Simulation summary

CdI2-type MnI2 by r2SCAN+rVV10 → highest zone-centre line's slope with pressure 3.42 cm⁻¹ per GPa, highest zone-centre line's Grüneisen parameter 0.33, highest Raman-active line's slope with pressure 6.73 cm⁻¹ per GPa, least Grüneisen parameter of a zone-centre line above 50 cm⁻¹ 0.33, bulk modulus under hydrostatic pressure 18 GPa, highest vibration at Γ, without the longitudinal shift 180 cm⁻¹
Ba16AuZr3O24 in P-1 by r2SCAN meta-GGA → highest zone-centre line's slope with pressure 5.04 cm⁻¹ per GPa, highest zone-centre line's Grüneisen parameter 0.71, highest Raman-active line's slope with pressure 4.83 cm⁻¹ per GPa, least Grüneisen parameter of a zone-centre line above 50 cm⁻¹ 0.59, bulk modulus under hydrostatic pressure 81 GPa, highest vibration at Γ, without the longitudinal shift 575 cm⁻¹
SiSe2 in C2/c by r2SCAN+D4 → highest zone-centre line's slope with pressure 6.36 cm⁻¹ per GPa, highest zone-centre line's Grüneisen parameter 0.23, highest Raman-active line's slope with pressure 6.36 cm⁻¹ per GPa, least Grüneisen parameter of a zone-centre line above 50 cm⁻¹ -0.38, bulk modulus under hydrostatic pressure 18 GPa, highest vibration at Γ, without the longitudinal shift 494 cm⁻¹; vs expt.: SiSe2 (bulk chain structure of edge-sharing tetrahedra, Ibam): highest zone-centre phonon = 515 cm⁻¹ (Raman)